Q: What does GGA-PBEsol give for In6P3SbAs2(10-10) (P31m) (film thickness 6.4 Å)?
A: The ionisation energy is 5.20 eV.

Q: What does GGA-PBEsol give for NbTaHfC3(010) (Imm2) (film thickness 4.5 Å)?
A: The surface formation energy is 2.03 J/m2.

Q: What does LAK give for LaCeH4 (R-3m) (remark: doubtful)?
A: The density of states within about 0.4 eV of the Fermi energy is 0.885 states/eV per atom and the DOS spin polarization near E_F is 66.40 %.

Q: What does GGA-PBEsol give for the (001) surface of low cristobalite (silicon dioxide) (film thickness 7.0 Å)?
A: The electron affinity χ is 4.52 eV.
As measured, SiO2 (amorphous) has an electron affinity of 0.9 eV (300 K, approximate).

Task: estimate the r2SCAN meta-GGA result for AuCuMg2F6 (Fm-3m).
Answer: density of states within about 0.4 eV of the Fermi energy 1.109 states/eV per atom

Task: estimate the SevenNet-l3i5 (machine-learned potential) result for Si substituting for Al (site 1 of 2) in AlF3 (Cmcm) (1 in 6).
Answer: energy of substitution 4.33 eV

Task: estimate the GGA-PBEsol result for V_In^0 in Ga2InAs3 (Cm) (24-atom supercell under +0.8% (10-10) biaxial strain ({211} of the parent cubic lattice)).
Answer: mean outward relaxation of the nearest neighbours around the defect -0.321 Å and max. displacement of host atoms 0.416 Å

Task: estimate the PBE+D4 result for the (001) surface of magnesia (MgO) (Fm-3m) (film thickness 12.8 Å) (remark: doubtful: it includes the strain energy of another functional's geometry).
Answer: surface formation energy 1.14 J/m2
Experimentally, it has a surface energy of 1.2 J/m² ((001) face, extrapolated to 0 K).

Q: What does GGA-PBEsol give for WTaC2 (C2/m)?
A: The lattice parameter a is 10.30 Å, the unit cell dimension b is 3.102 Å, the c-axis length is 5.407 Å, the crystallographic density D_x is 15.18 g/cm^3, the average nearest-neighbour interatomic distance is 2.154 Å and the conventional unit-cell parameter β is 100.2 °.

Task: estimate the DFT-LDA result for 3C-carborundum (F-43m).
Answer: lattice parameter a 4.340 Å, crystallographic density D_x 3.258 g/cm^3, average nearest-neighbour interatomic distance 1.879 Å and average distance from Si to its 4 nearest neighbors 1.879 Å
When it is measured, a = 4.348 Å (cubic) and the density is 3.21 g/cm³ (3C).

Q: What does GGA-PBEsol give for Al2CoRh (P4/mmm)?
A: The density of states within about 0.4 eV of the Fermi energy is 0.390 states/eV per atom, the maximum local spin moment is 0.019 Bohr magnetons and the DOS spin polarization near E_F is 12.20 %.

Q: What does PW91 give for a sheet of Mo2WSe3Te3 (remark: doubtful)?
A: The electron affinity χ is 4.27 eV.

Task: estimate the PBE+D3 result for Si_In in a sheet of indium(II) selenide (InSe) (1 of 18 replaced) (remark: doubtful).
Answer: total spin moment m_s of the cell 0.329 Bohr magnetons and maximum local spin moment 0.018 Bohr magnetons

Q: What does PBE+D3 give for SnAgLiSbAs (Pmm2)?
A: The cell volume per atom is 25.3 Å³/atom.

Task: estimate the GGA-PBEsol result for ordered Sc0.8Al0.2N(010) (Immm) (film thickness 4.4 Å).
Answer: calculated electronic band gap 0.73 eV

Q: What does DFT-LDA give for ordered Sn0.0625Si0.4375Ge0.5 (F-43m)?
A: The electron band mass is 0.27 m0.

Q: What does GGA-PBEsol give for Mg2AsCl (R3m)?
A: The cell volume per atom is 25.9 Å³/atom.

Task: estimate the HSE06 hybrid DFT result for V_Li^0 in ferroelectric LN (40-atom supercell).
Answer: calculated widest gap in the density of states around E_F 4.131 eV, calculated energy separation between the highest filled and lowest empty states 0.254 eV, total spin moment m_s of the cell 1 Bohr magnetons and maximum local spin moment 0.203 Bohr magnetons
In experiments on undoped LiNbO3 (R3c), the band gap is 3.9 eV.

Q: What does GGA-PBE give for the (110) surface of L10 MnGa (P4/mmm) (5.8 Å film)?
A: The calculated electronic band gap is 0.00 eV.

Q: What does PET-OMat-S (machine-learned potential) give for bcc elemental iron (Im-3m)?
A: The cell volume per atom is 11.4 Å³/atom.
Measurements on Fe (Im-3m) find a volume of 11.73 Å³/atom (diffraction).

Q: What does RPBE give for In2NSb(11-20) (R3m) (film thickness 7.8 Å) (remark: doubtful)?
A: The density of states within about 0.2 eV of the Fermi energy is 0.141 states/eV per atom.

Task: estimate the vdW-DF2 result for tetragonal rutile vanadium(IV) oxide(001) (film thickness 7.1 Å) (remark: doubtful: it includes the strain energy of another functional's geometry).
Answer: surface formation energy 1.43 J/m2

Q: What does revPBE give for Hf2CuLiSe5 (Cmcm) (remark: doubtful: it includes the strain energy of another functional's geometry)?
A: The enthalpy of formation is -1.10 eV per atom.

Q: What does GGA-PBEsol give for NiPtGe(100) (Pmmn) (film thickness 5.6 Å)?
A: The average nearest-neighbour interatomic distance is 2.346 Å, the z_max − z_min of the slab's atomic positions is 4.381 Å and the separation of the closest pair of atoms is 2.267 Å.

Task: estimate the SCAN result for disodium selenate (Na2SeO4) (Fddd).
Answer: calculated widest gap in the density of states around E_F 3.808 eV and calculated energy separation between the highest filled and lowest empty states 3.808 eV

Q: What does GGA-PBEsol give for Pb6S5Se (C2/m)?
A: The B_0 is 59 GPa.

Q: What does optB88-vdW give for a (010)-oriented slab of FeCo (approx. thickness: 10 Å, orientation: {110} (parent cubic basis))?
A: The density of states within about 0.2 eV of the Fermi energy is 0.984 states/eV per atom, the DOS spin polarization near E_F is -65.45 % and the maximum local spin moment is 2.742 Bohr magnetons.

Task: estimate the rev-vdW-DF2 result for a 2D slab of α-germanium monoselenide (Pnma) (3-layer stack).
Answer: electron affinity χ 3.82 eV
When GeSe (Pnma) is measured, the electron affinity is 4.27 eV (ionisation energy less the band gap).

Q: What does r2SCAN+D4 give for ordered InSe0.5S0.5 (R3m) (remark: doubtful: it includes the strain energy of another functional's geometry)?
A: The enthalpy of formation is -0.70 eV per atom.

Q: What does WC give for a (001)-oriented slab of nickel monoxide (NiO) (t ≈ 8 Å, outermost Ni atoms replaced with Zn)?
A: The workfunction is 3.94 eV.

Q: What does revTPSS give for B2 ZnTi?
A: The calculated energy separation between the highest filled and lowest empty states is 0.000 eV.

Q: What does r2SCAN meta-GGA give for ZrHfN(100) (Pmn21) (film thickness 6.6 Å) (remark: doubtful: it includes the strain energy of another functional's geometry)?
A: The surface formation energy is 2.42 J/m2.